crystal  space group  functional  largest atom-resolved magnetic moment [Bohr magnetons]  magnetisation μ$_{0M}$ [T]  absolute value of the spin polarization at E$_F$ [%]  E(lowest non-FM order) − E(FM) [meV per magnetic atom]  measured
CrFeCoSi  F-43m  DFT (PBE)  1.54  0.79  100  84  CrFeCoSi (alloy, Fm-3m): saturation moment per atom = 0.705 μB (saturation magnetization)